Calculated properties

1. trigonal cerium hafnium oxide Ce₂HfO₆ (P3̄m1, #164): BLYP+U calculated band gap 1.76 eV
2. rhombohedral zirconium molybdenum silicide Zr₃Mo₃Si₂ (R32, #155), (0001) biaxial strain, ε = +2%: DFT (PBE) calculated band gap 0.00 eV
3. tetragonal ZrOS (P4/nmm, #129): GW (G₀W₀@PBE) calculated band gap 1.53 eV
4. tetragonal ordered Mg₀.₅Cd₀.₂₅Zn₀.₂₅O (P4/mmm, #123), (001) biaxial strain, ε∥ = +3%, ε⊥ = 0: DFT (PBEsol) calculated band gap 0.00 eV
5. orthorhombic ordered InTe₀.₇₅S₀.₂₅ (Cmmm, #65), (001) biaxial strain, ε = +0.8%: HSE06@PBE calculated band gap 0.55 eV
6. LaSbIn2O6 (P-3m1): HSE06@PBE calculated band gap 1.68 eV
7. La2WO6 (Ccce): DFT (PBEsol) calculated band gap 3.01 eV
8. beta-InSe, external pressure of 0.5 GPa: DFT-LDA calculated band gap 0.20 eV [experiment: InSe (P63/mmc) at ambient pressure: band gap 1.28 eV]